Computed values

Within rev-vdW-DF2, hexagonal BN in P-6m2 (-1.5% uniaxial strain along [11-20]) (remark: without LO-TO splitting) is found to have a highest zone-center phonon frequency of 1386 cm-1. In the lab, unstrained BN (hexagonal layered (h-BN), P63/mmc) shows a highest zone-centre phonon of 1365 cm⁻¹ (powder, Raman spectroscopy). orthorhombic Pd2Pt2Fe3Mn in Pmmm was studied in PET-OMat-S (machine-learned potential) (remark: without LO-TO splitting), where its highest zone-center phonon frequency equals 250 cm-1. monoclinic AuSbMo2O8 in P2 was studied in MACE-MPA-0 (machine-learned potential) (remark: without LO-TO splitting), where its highest zone-center phonon frequency equals 778 cm-1. cotunnite-type BaH2 was studied in GGA-PBEsol (remark: without LO-TO splitting), where its highest zone-center phonon frequency equals 967 cm-1. Within GGA-PBE, tetragonal Au2Mn in I4/mmm (at 15 GPa) (remark: without LO-TO splitting) is found to have a highest zone-center phonon frequency of 215 cm-1. Within PET-MAD-S 1.6 (machine-learned potential), monoclinic VTaS5 in P2/m (remark: without LO-TO splitting) is found to have a highest zone-center phonon frequency of 413 cm-1. Within SevenNet-l3i5 (machine-learned potential), trigonal AlGaNP in P3m1 (+0.8% biaxial strain in the (0001) plane) (remark: without LO-TO splitting) is found to have a highest zone-center phonon frequency of 620 cm-1. hexagonal WSeTe in P6_3mc (+0.75% biaxial strain in the (0001) plane) was studied in PBE+D3(BJ) (remark: without LO-TO splitting), where its highest zone-center phonon frequency equals 278 cm-1. tetragonal Pb2FeSrS6 in I-42m was studied in SevenNet-l3i5 (machine-learned potential) (remark: without LO-TO splitting), where its highest zone-center phonon frequency equals 535 cm-1. monoclinic ScYSi2O7 in C2 (+2.4% biaxial strain in the (001) plane) was studied in r2SCAN meta-GGA (remark: without LO-TO splitting), where its highest zone-center phonon frequency equals 1035 cm-1. Within optB88-vdW, rhombohedral ordered In0.5Ga0.5N in R-3m (at 8 GPa) (remark: without LO-TO splitting) is found to have a highest zone-center phonon frequency of 573 cm-1. Within PBEsol+D3(BJ), NaCl-type NaBr (+3% uniaxial strain along [001], other dimensions held) (remark: without LO-TO splitting) is found to have a highest zone-center phonon frequency of 160 cm-1. Experimentally, NaBr (Fm-3m) has a highest zone-centre phonon of 135 cm⁻¹ (film, far-infrared transmission). monoclinic ordered InP0.25As0.75 in Cm was studied in GFN1-xTB (tight binding) (remark: without LO-TO splitting), where its highest zone-center phonon frequency equals 325 cm-1. rhombohedral RuBiO3 in R3c was studied in MACE-MPA-0 (machine-learned potential) (remark: without LO-TO splitting), where its highest zone-center phonon frequency equals 466 cm-1. Sn2GeSi in C222 was studied in PET-MAD-S 1.6 (machine-learned potential) (remark: without LO-TO splitting), where its highest zone-center phonon frequency equals 233 cm-1. CuAu-ordered InGaP2 in P-4m2 was studied in GFN1-xTB (tight binding) (remark: without LO-TO splitting), where its highest zone-center phonon frequency equals 334 cm-1. As measured, InGaP2 (alloy, F-43m) has a highest zone-centre phonon of 372 cm⁻¹ (infrared transmission). Within Tersoff (force field), SiO2 in P6222 (+1% biaxial strain in the (0001) plane) (remark: without LO-TO splitting) is found to have a highest zone-center phonon frequency of 1234 cm-1. Experimentally, unstrained SiO2 (P42/mnm) has a highest zone-centre phonon of 966.2 cm⁻¹ (Raman). Within PET-OMAD-S+D3(BJ) (machine-learned potential), Cs2SnI6 in Fm-3m (+2% uniaxial strain along [001], other dimensions held) (remark: without LO-TO splitting) is found to have a highest zone-center phonon frequency of 165 cm-1. HfO2 in P42/nmc (-3% biaxial strain in the (001) plane) was studied in GGA-PBEsol (remark: without LO-TO splitting), where its highest zone-center phonon frequency equals 738 cm-1. In experiments on unstrained HfO2 (P21/c), the highest zone-centre phonon is 773 cm⁻¹ (Raman scattering). cubic Laves phase PbAu2 (-2% biaxial strain in the (001) plane) was studied in PET-OMat-S (machine-learned potential) (remark: without LO-TO splitting), where its highest zone-center phonon frequency equals 171 cm-1. Within MACE-MPA-0 (machine-learned potential), tetragonal NaTlI2 in P4/mmm (remark: without LO-TO splitting) is found to have a highest zone-center phonon frequency of 117 cm-1. rhombohedral HfYC2 in R-3m was studied in GGA-PBEsol (remark: without LO-TO splitting), where its highest zone-center phonon frequency equals 596 cm-1. Within PET-OMat-S+D3(BJ) (machine-learned potential), hexagonal FeNaN in P6_3mc (+1% biaxial strain in the (10-10) plane) (remark: without LO-TO splitting) is found to have a highest zone-center phonon frequency of 630 cm-1. TiO2-II in Pbcn (+1% uniaxial strain along [001]) was studied in Buckingham (force field) (remark: without LO-TO splitting), where its highest zone-center phonon frequency equals 842 cm-1. As measured, unstrained TiO2 (rutile, P42/mnm) has a highest zone-centre phonon of 826 cm⁻¹ (single crystal, B2g mode). A freestanding sheet of ordered Zr0.5Ti0.5Te2 (+1.2% biaxial strain in its plane) was studied in GGA-PBEsol (remark: without LO-TO splitting), where its highest zone-center phonon frequency equals 246 cm-1. LuBiAl2O6 in P4/mmm (at 2.5 GPa) was studied in GGA-PBE (remark: without LO-TO splitting), where its highest zone-center phonon frequency equals 791 cm-1. B2 MgTm was studied in PET-OMat-S (machine-learned potential) (remark: without LO-TO splitting), where its highest zone-center phonon frequency equals 214 cm-1. tetragonal PbMgO2 in P4mm was studied in rev-vdW-DF2 (remark: without LO-TO splitting), where its highest zone-center phonon frequency equals 554 cm-1. orthorhombic SnHfO4 in Cmmm was studied in GGA-PBEsol (remark: without LO-TO splitting), where its highest zone-center phonon frequency equals 762 cm-1. monoclinic TiSnS2Se2 in P2/m was studied in DFT-LDA (remark: without LO-TO splitting), where its highest zone-center phonon frequency equals 338 cm-1. Within SevenNet-0 (machine-learned potential), hexagonal CrSi2 (+1% uniaxial strain along [0001]) (remark: without LO-TO splitting) is found to have a highest zone-center phonon frequency of 347 cm-1. Experiment gives CrSi2 (P6222) a highest zone-centre phonon of 456 cm⁻¹ (the highest Raman-active mode, at 295 K, by Raman spectroscopy, on a single crystal). orthorhombic Zr2HfBa3O9 in Cmmm was studied in MACE-MPA-0 (machine-learned potential) (remark: without LO-TO splitting), where its highest zone-center phonon frequency equals 739 cm-1.